First-principles data

Q: What does DFT (PBEsol) give for beta-Si₃N₄ (+0.8% biaxial strain in the (11-20) plane)?
A: The min. optical phonon freq. at Γ (imag. as negative) is 172.5 cm-1 and the average electronic part of the relative permittivity is 4.334.
In the lab, unstrained Si3N4 (P63/m) shows an electronic permittivity of 4.